otavite (cadmium carbonate) in R-3c by PET-OMat, Reuss's bound at 300 K, on a structure that the potential relaxed and DFT didn't -> B0 78 GPa; vs observed: bulk modulus = 98 GPa (powder, 295 K, X-ray P-V data to 7.3 GPa)
inverse spinel NiFe2O4 in Imma by PBEsol, Reuss's bound at 300 K, on the crystal relaxed again in that -> B0 184 GPa; vs observed: NiFe2O4 (Fd-3m): bulk modulus = 198.2 GPa (single crystal, from measured single-crystal elastic constants)